MgSnO2 (P4mm), at 4 GPa; PBE0@PBE; calculated VBM–CBM gap 2.2 eV
trigonal O$_2$Ti (P3$_1$21); GW (G₀W₀@PBE); calculated VBM–CBM gap 5.6 eV [measured: O2Ti (phase not stated): band gap = 3.2 eV (pure)]
tetragonal Ba$_2$Hf$_3$O$_9$Sr (P4/mmm); rSCAN; calculated VBM–CBM gap 4.2 eV
tetragonal Cl$_4$K$_2$Pd (P4/mmm), (001) biaxial strain, ε$_∥$ = +1.5%, ε$_⊥$ = 0; DFT (PBEsol); calculated VBM–CBM gap 1.5 eV [measured: unstrained Cl4K2Pd (P4/mmm): optical gap = 1.83 eV (single crystal, 8 K, optical absorption)]
rhombohedral Al$_2$As$_3$Bi$_2$Ga$_3$ (R3m); DFT (PBEsol); calculated VBM–CBM gap 0.0 eV
rhombohedral Al$_4$Ga$_3$P$_7$ (R3m), R3m configuration, 14% heteroatomic pairs; hybrid DFT (HSE06); calculated VBM–CBM gap 2.1 eV
Pb2RuSnO6 (I4/m); DFT (PBEsol); calculated VBM–CBM gap 0.0 eV
monoclinic Ag$_5$CuSn$_2$ (Pm), ε_[100] = +3%, uniaxial; DFT (PBE); calculated VBM–CBM gap 0.0 eV
monoclinic BiO$_4$Sb (P2$_1$/c); HSE06@PBE; calculated VBM–CBM gap 2.6 eV
tetragonal Mg$_3$O$_4$Zn (P4/mmm); GW (G₀W₀@PBE); calculated VBM–CBM gap 4.4 eV
trigonal N$_2$NbRu (P3m1); rSCAN; calculated VBM–CBM gap 0.0 eV
cubic BaZrO3 (Pm-3m), +1.6% uniaxial strain along [111], other dimensions held; HSEsol; calculated VBM–CBM gap 4.6 eV [measured: unstrained BaZrO3 (cubic perovskite, Pm-3m): band gap = 4.74 eV (UV-visible transmittance)]